compound	space group	case	observed	functional	remark	atomic volume [Å³ per atom]
PtRhSi	F-43m, no. 216	-	-	HSEsol	-	14
Ba2NiCuAs2	P-6m2	-	-	r²SCAN	-	25
BaTiP2S8	P-3, no. 147	+4.5% biaxial strain in the (0001) plane	-	vdW-DF-C09	-	22
Ti4SnGeAs2Te4	I-42m, no. 121	-	-	r²SCAN+rVV10	-	20
Y4Te3	R-3m, no. 166	-	-	r²SCAN	-	31
GeBi2Te4	R-3m, no. 166	at 1.5 GPa	GeBi2Te4 (R-3m) at ambient pressure: volume = 29.61 Å³/atom (diffraction)	rev-vdW-DF2	-	31
BaMgGe	P4/nmm, no. 129	-	volume = 28.42 Å³/atom (diffraction)	MACE-MPA-0 (machine-learned potential)	-	29
Ga2Al2N3As	P3m1, no. 156	-	-	rMS-RPBEl	-	13
HfGeSe	P4/nmm, no. 129	-	volume = 18.61 Å³/atom (diffraction)	r²SCAN	-	19
B2AsN	P-4m2, no. 115	+1% biaxial strain in the (001) plane	-	PBEsol	-	10
Y3Sb2Te	P-3m1, no. 164	-	-	SevenNet-0 (machine-learned potential)	-	30
Hf3Ag2AuZn6	Immm, no. 71	-	-	HSE06	-	17
PtAl4Si	P4/mmm, no. 123	-	-	PET-OMat-S (machine-learned potential)	-	18
LiSrAs	P4/nmm	-	LiSrAs (Pnma): volume = 23.13 Å³/atom (295 K, diffraction)	PBEsol	-	23
CuPt-type In0.5Al0.5P	-	+1% uniaxial strain along [0001]	-	MACE-MPA-0 (machine-learned potential)	-	24
TaW2Ti	C2/m, no. 12	-	-	HISS	-	16
K2AgSb	Cmcm, no. 63	-	K2AgSb (C2221): volume = 33.97 Å³/atom (diffraction)	GAM	-	37
PbSi3O8	P2/m	-	-	r²SCAN	-	9
Ba4Bi2O	I4/mmm, no. 139	-	-	PBEsol+D3	-	35
AlCu3	P4/mmm, no. 123	-	-	TM	-	12
ordered Mg0.8Zn0.2Se	R3m, no. 160	-	-	r²SCAN	-	26
YPdZnGe2	I-4m2, no. 119	-	-	HSE06	-	18
NaAgHgGeSSe3	P1, no. 1	+2% biaxial strain in the (010) plane	-	PBEsol	-	26
MgAg2TiSe4	I-4, no. 82	-	-	r²SCAN	-	26
Sn3PbS3Se	Cm, no. 8	-	-	AM05	-	25
ordered Cs0.5Rb0.5Te	Pmc2_1, no. 26	-1% biaxial strain in the (001) plane	-	r²SCAN	-	43
MgHg2Zn3S6	P3m1, no. 156	at 0.5 GPa	-	PET-MAD-S 1.6 (machine-learned potential)	-	22
Ni3Zn2Al	Cmmm	-	-	PET-OMat-S (machine-learned potential)	-	12
magnesium boron nitride (Mg3BN3)	P6_3/m, no. 176	at 12 GPa	Mg3BN3 (P63/mmc) at ambient pressure: volume = 12.46 Å³/atom (diffraction)	r²SCAN+D3(BJ)	-	9
MgCd2Se3	Cmc2_1, no. 36	-	-	PET-OMAD-S (machine-learned potential)	-	27
FeIr7	Fm-3m, no. 225	at 10 GPa	-	HISS	not the ground state	13
Al3Cu2	I4/mmm	at 4 GPa	-	HISS	-	14